When Ba2SmInSe5 (Cmc21) is measured, the volume is 29.67 Å³/atom (153 K, diffraction). We ran AM05 on Ba2SmInSe5 (Cmc2_1) and found that its atomic volume is 30 Å³/atom. In the lab, GaMo4S8 (F-43m) shows a volume of 17.77 Å³/atom (diffraction). We ran r2SCAN0 on GaMo4S8 (F-43m) and found that its atomic volume is 18 Å³/atom.